Simulation summary

Formula	Symmetry	System	Functional	Remark	Calculated energy gap [eV]	measured
tetragonal thorium cobalt silicide ThCoSi3	I4mm, tetragonal	(100) facet, t_film = 6.2 Å	r²SCAN+rVV10	-	0.00	-
rhombohedral indium selenide InSe	R3m, rhombohedral	ultrathin sheet, 1-layer	HSE06@PBE	-	2.38	InSe (layered, R3m): optical gap = 1.73 eV (few layers, 3 layers, 8 K, photoluminescence)
cubic ordered Na0.75Li0.25Br	P-43m, cubic	-	GW (G0W0@PBE)	-	6.99	-
lanarkite-type Pb2MoO5	-	-	GGA-PBEsol	-	2.87	band gap = 4.25 eV (single crystal, optical absorption edge)
rhombohedral sodium indium sulfide NaInS2	R-3m, rhombohedral	-	GGA-PBE	-	1.87	band gap = 2.3 eV
Sb2Te3	Pnma	sheet, 2 layers	HSE06@PBE	doubtful	0.82	bulk Sb2Te3 (tetradymite, R-3m): band gap = 0.3 eV (298 K)
wurtzite ZnSe	P63mc, hexagonal	-	GLLB-SC	-	2.44	band gap = 2.8 eV (wurtzite, 300 K, direct)
trigonal titanium molybdenum nitride TiMoN2	P-3m1, trigonal	(10-10) facet, t_film = 12.2 Å	GGA-PBEsol	-	0.00	-